Mo₂S₂SeTe (P3m1), biaxial ε∥ = +3%, (0001) plane; PBE+D3(BJ); volume per atom 20.3 Å^3/atom
Ca₃CrN₃ (P6₃/m), at a pressure of 5 GPa; r2SCAN; maximum local spin moment 0.518 Bohr magnetons
La₃Sn (Pm3̄m); PBEsol; heat of formation -0.53 eV per atom
monoclinic HfO₂, biaxial ε∥ = -1%, (100) plane; optB86b-vdW; computed direct band gap 3.993 eV [lab value: unstrained HfO2 (monoclinic, P21/c): smallest direct gap 5.61 eV (powder, 300 K, diffuse reflectance)]
Sn₃GeO₈ (Pmm2); SevenNet-l3i5 (machine-learned potential); heat of formation -1.60 eV per atom
WNbSi₄ (P4/mmm); MACE-MPA-0 (machine-learned potential); heat of formation -0.42 eV per atom
B2 TiRu (Pm3̄m); PBEsol (remark: without LO-TO splitting); maximum zone-center phonon frequency (no LO-TO splitting) 231 cm-1
Ti₃Rh₅ (Pbam), +3.38% shear deformation between [100] and [001]; r2SCAN; ⟨dNN⟩ 2.547 Å; shortest Rh nearest-neighbour distance 2.518 Å; distance from Rh to its farthest first-shell neighbor 2.991 Å
MoHg6 (Fm-3m); PBEsol; ρ_calc 14.19 g/cm^3; ⟨dNN⟩ 2.995 Å; a 8.472 Å; average distance from the Mo site to its 12 nearest neighbors 2.995 Å
diamond-cubic Ge (Fd-3m); GFN1-xTB (tight binding); bulk modulus B0 69 GPa [lab value: bulk modulus 77 GPa (diamond cubic)]
HfTaN (Pmn21), Pmn21 order with 50% unlike pairs; r2SCAN; electronic density of states near the Fermi level (within about 0.4 eV) 0.263 states/eV per atom; configurational energy relative to the ordered Pm structure containing 50% unlike pairs -18.76 meV atom⁻¹
ZnGeH₆ (Imma); revPBE+D3 (remark: doubtful: it includes the strain energy of another functional's geometry); heat of formation 0.35 eV per atom
SnSiGe (Cm), biaxial ε∥ = +1.6%, (100) plane; SevenNet-l3i5 (machine-learned potential); strain energy 3.944 meV atom⁻¹; half-trace of the in-plane stress tensor (compression negative) 1.492 GPa
Y₂GaAlN₄ (P3m1); PBE; bulk modulus B0 124 GPa
AlFeO₃ (R3c); HSE06 (remark: not the ground state); computed bandgap 3.12 eV
TaNbO₅ (Pmc2₁); PBEsol; heat of formation -2.71 eV per atom
SiSnGe₂O₈ (Cmmm); SevenNet-0 (machine-learned potential); lowest zone-center optical phonon frequency (negative if imaginary) 154.1 cm-1
WReS₄ (Cm); r²SCAN+D3(BJ); computed bandgap 0.00 eV
Ga₃AlO₆ (Cm); GW (G0W0@PBEsol); computed direct band gap 4.471 eV [lab value: Al0.5Ga1.5O3 (alloy, monoclinic beta, C2/m): band gap 5.15 eV (film, XPS energy loss onset)]
TiSi3O8 (P-4m2), +2% uniaxial strain along [001]; rigid-ion Morse (force field); strain energy 1.603 meV atom⁻¹; uniaxial stress σ (positive in tension) 1.435 GPa
Ga₄PSb₃ (P4̄m2), in the In₄PSb₃ lattice; SevenNet-0+D3(BJ) (machine-learned potential); lowest zone-center optical phonon frequency (negative if imaginary) 44.00 cm-1
chalcopyrite MgSiAs₂; LDA; direction-averaged hole mass mh (harmonic mean) 0.224 m₀
W3ZrSe8 (Pmm2), +1% uniaxial strain along [001], other dimensions held; PBE+D3(BJ); ⟨dNN⟩ 2.558 Å; shortest Se nearest-neighbour distance 2.546 Å; distance from Se to its farthest first-shell neighbor 2.691 Å
HfZr₂MoO₈ (P4̄m2); SevenNet-0 (machine-learned potential); lowest zone-center optical phonon frequency (negative if imaginary) 22.68 cm-1
AlSn (P6̄m2), -3% strain applied along the [0001] axis; PBE; volume per atom 25.1 Å^3/atom
La3FeAl2O9 (P4/mmm), -3% uniaxial strain along [001]; PBE; volume per atom 11.0 Å^3/atom
LaRhGe3 (I4mm), +1.2% biaxial strain in the (110) plane; MACE-MPA-0 (machine-learned potential); volume per atom 20.5 Å^3/atom
Hg₅S₃Se₂ (I4̄m2); LDA; volume per atom 26.1 Å^3/atom
In2GaAlO6 (P-6m2); PBEsol+D3; elastic modulus C13 130.8 GPa; elastic modulus C33 301.4 GPa; elastic modulus C44 99.51 GPa; Hill-averaged Poisson ratio 0.313; polycrystalline longitudinal sound velocity 6.859 km s⁻¹; polycrystalline transverse sound velocity 3.581 km s⁻¹
PbTeO3 (P21/m); r2SCAN; volume per atom 17.7 Å^3/atom [lab value: PbTeO3 (C2/c): volume 17.46 Å³/atom (295 K, diffraction)]
WMoS₄ (P6̄m2), +2% strain applied along the [112̄0] axis; PBE+D3(BJ); average transverse strain -0.357 %
PdPtGeSi (Pmn21); PET-OMat-S (machine-learned potential); Hill-averaged shear modulus GH 51.49 GPa; aggregate Young's modulus Y (VRH) 137.8 GPa